Calculated properties

| crystal | symmetry | system | method | result | experiment |
|---|---|---|---|---|---|
| Sr8Fe3N8 | C2/m | - | r²SCAN | volume 18.8 Å³ per atom | volume 18.96 Å³/atom (295 K, diffraction) |
| MnFeGa | P3m1 | - | r²SCAN | bulk modulus 139 GPa | - |
| SnGe<sub>7</sub> | P-43m | - | the RPA on formation and cohesion (on r²SCAN's orbitals) | cohesive energy by the RPA 3.76 eV per atom | - |
| Nb<sub>14</sub>Ba<sub>13</sub>O<sub>42</sub> | P-1 | - | HSE06 | density 6.62 g/cm³; energy above competing phases 17 meV/atom | - |
| Al<sub>2</sub>GaN<sub>3</sub> | Cmc2<sub>1</sub> | - | HSE06 | theoretical band gap 4.78 eV | Al2GaN3 (alloy, P63mc): band gap 4.87 eV (film, optical transmittance and reflectance) |
| TlPbSe2 | R-3m | - | rev-vdW-DF2 | volume 28.6 Å³ per atom | - |
| dimorphite (tetraarsenic trisulfide) | Pnma | - | r²SCAN+rVV10 | shear modulus 7 GPa; Young's modulus 17 GPa | - |
| Li2Nd3In4 | C2/m | (40-1) surface | r²SCAN | work function 3.45 eV | - |